{"compound": "4H-ZnS", "system": "initial space group P63mc", "method": "PBEsol", "formation energy per atom [eV per atom]": -0.82, "measured": "ZnS (phase not stated): formation enthalpy -205.98 kJ/mol (298.15 K)"}
{"compound": "anticotunnite Na2S", "method": "PBEsol+D3(BJ)", "formation energy per atom [eV per atom]": -1.17, "measured": "Na2S (Fm-3m): formation enthalpy -365 kJ/mol (298 K, thermochemical tables)"}
{"compound": "TaVC", "space_group": "P3m1", "method": "PET-OMat-S (machine-learned potential)", "formation energy per atom [eV per atom]": -0.52}
{"compound": "WSe3", "space_group": "Pm-3m", "method": "PBEsol", "formation energy per atom [eV per atom]": 0.26}
{"compound": "Al2Zr", "space_group": "Fd-3m", "method": "PBEsol", "formation energy per atom [eV per atom]": -0.55, "measured": "Al2Zr (C14 Laves, MgZn2 type (hP12), P63/mmc): formation enthalpy -168.9 kJ/mol (298 K, solution calorimetry in liquid Al)"}
{"compound": "La3NaAu2O6", "space_group": "C2/m", "method": "MACE-MPA-0 (machine-learned potential)", "formation energy per atom [eV per atom]": -2.50}
{"compound": "Ti4S5Se3", "space_group": "P3m1", "method": "PBE+D3(BJ)", "formation energy per atom [eV per atom]": -1.17}
{"compound": "BiLaLi2S4", "space_group": "C2/m", "method": "vdW-DF", "formation energy per atom [eV per atom]": -1.48}
{"compound": "Zn2CdMg3S6", "space_group": "Pm", "method": "PBE", "formation energy per atom [eV per atom]": -1.07}
{"compound": "InY2N3", "space_group": "C2/c", "method": "PBEsol", "formation energy per atom [eV per atom]": -1.19}
{"compound": "NiPbK6O5", "space_group": "P-1", "method": "PBE+U", "formation energy per atom [eV per atom]": -1.40}
{"compound": "NiK2Cl4", "space_group": "P4/mmm", "method": "PET-OMat-S+D3(BJ) (machine-learned potential)", "formation energy per atom [eV per atom]": -1.61}
{"compound": "Hf2BiKS6", "space_group": "P4/mmm", "method": "r²SCAN", "formation energy per atom [eV per atom]": -1.20}
{"compound": "CdK2H2Br2", "space_group": "P4/mmm", "method": "PBE+D3", "remark": "doubtful: it includes the strain energy of another functional's geometry", "formation energy per atom [eV per atom]": -0.89}
{"compound": "ScBN2", "space_group": "R-3m", "method": "PBE", "formation energy per atom [eV per atom]": -0.19}
{"compound": "Mg2SiGeO6", "space_group": "R3", "method": "r²SCAN", "formation energy per atom [eV per atom]": -2.62}
{"compound": "Hg4Te2SeS", "space_group": "Cm", "method": "PBEsol", "formation energy per atom [eV per atom]": -0.03}
{"compound": "ZnSiPAs", "space_group": "I2_12_12_1", "method": "PBE+D3(BJ)", "remark": "doubtful: it includes the strain energy of another functional's geometry", "formation energy per atom [eV per atom]": -0.22}
{"compound": "SnO2", "space_group": "Fd-3m", "method": "PBE", "formation energy per atom [eV per atom]": -1.21, "measured": "SnO2 (cassiterite, P42/mnm): formation enthalpy -581 kJ/mol (298 K)"}
{"compound": "SiC", "space_group": "P3m1", "method": "r²SCAN", "remark": "doubtful: it includes the strain energy of another functional's geometry", "formation energy per atom [eV per atom]": -0.36, "measured": "SiC (phase not stated): formation enthalpy -65.3 kJ/mol (298 K, marked uncertain)"}
{"compound": "Zn3Co3As2", "space_group": "Pmm2", "method": "MACE-MPA-0 (machine-learned potential)", "formation energy per atom [eV per atom]": 0.05}
{"compound": "SnGe3Se3Te", "space_group": "Pm", "method": "PET-OMat-S (machine-learned potential)", "remark": "doubtful: it includes the strain energy of another functional's geometry", "formation energy per atom [eV per atom]": -0.21}
{"compound": "Zr3Si3N8", "space_group": "P-6", "method": "PET-MAD-S 1.6+D3(BJ) (machine-learned potential)", "formation energy per atom [eV per atom]": -1.33}
{"compound": "Mg2GeZnS4", "space_group": "P4mm", "method": "optB88-vdW", "remark": "doubtful: it includes the strain energy of another functional's geometry", "formation energy per atom [eV per atom]": -1.07}
{"compound": "MnFeCoNi", "space_group": "P4mm", "method": "PBEsol", "formation energy per atom [eV per atom]": 0.00}
{"compound": "FeB3C", "space_group": "P21/c", "method": "PBE", "formation energy per atom [eV per atom]": 0.12}
{"compound": "CrCdF5", "space_group": "C2/c", "method": "PBE+U", "formation energy per atom [eV per atom]": -2.80}
{"compound": "PbNa4CTe", "space_group": "R3m", "method": "WC", "formation energy per atom [eV per atom]": 0.12}
{"compound": "La8S", "space_group": "P-62m", "method": "PBEsol", "formation energy per atom [eV per atom]": -0.39}
{"compound": "Ga4YN5", "space_group": "R-3m", "method": "PET-MAD-S 1.6 (machine-learned potential)", "formation energy per atom [eV per atom]": -0.47}
{"compound": "MoOS", "space_group": "Cmmm", "method": "PBE", "formation energy per atom [eV per atom]": -1.07}
{"compound": "CsCl-type LiAu", "method": "LDA", "formation energy per atom [eV per atom]": -0.54}